Computed values

TASK predicts that ordered CdS0.2Te0.8 [R-3m, no. 166] has a calculated bandgap of 0.0 eV. DD-RSH-CAM predicts that C5H12Te4 [I-4] has a calculated bandgap of 4.3 eV. hybrid DFT (HSE06) predicts that Mo2Co [I4/mcm, no. 140] (-2.25% strain along [110], no Poisson relaxation) has a calculated bandgap of 0.0 eV. rev-vdW-DF2 predicts that beta-indium(II) selenide (pressurized to 0.5 GPa) has a calculated bandgap of 0.2 eV. In the lab, InSe (P63/mmc) at ambient pressure shows a band gap of 1.27 eV (300 K, optical absorption). hybrid DFT (HSE06) predicts that Rh4Ni3PtGe4 [P-43m, no. 215] has a calculated bandgap of 0.0 eV. hybrid DFT (HSE06) gives hexagonal niobium diboride ((10-10) in-plane biaxial strain of +3.6%, no out-of-plane cell relaxation) a calculated bandgap of 0.0 eV. As measured, unstrained NbB2 (P6/mmm) has a band gap of 0 eV (a metal, no gap). DFT (PBEsol) predicts that InGa3Al4N8 [P3m1] (+2.25% uniaxial strain along [0001]) has a calculated bandgap of 1.1 eV. DFT (r2SCAN) gives BaAl2ZrO6 [P4/mmm, no. 123] (pressurized to 20 GPa) a calculated bandgap of 2.2 eV. hybrid DFT (HSE06) predicts that Sc3PbB [Pm-3m] has a calculated bandgap of 0.0 eV. hybrid DFT (HSE06) predicts that LaYIn2O6 [P4/mmm, no. 123] has a calculated bandgap of 3.0 eV. DFT (LDA) gives Re5Fe3 [Cmmm, no. 65] a calculated bandgap of 0.0 eV. r2SCAN+D3(BJ) gives C4H5BrClN3 [P-1, no. 2] (biaxially strained by +4.5% in the (001) plane) a calculated bandgap of 2.8 eV. hybrid DFT (HSE06) predicts that MgGeAs2 [I-42d] (at 0.5 GPa) has a calculated bandgap of 1.6 eV. hybrid DFT (HSE06) predicts that ordered CuBS0.5Se1.5 [P1, no. 1] (C2 chemical order, 50% hetero-pairs) has a calculated bandgap of 2.4 eV. hybrid DFT (HSE06) predicts that Zr4Au4AlGa3 [P-43m] has a calculated bandgap of 1.0 eV. DFT (r2SCAN) predicts that CaAgGa3 [I4mm] has a calculated bandgap of 0.0 eV.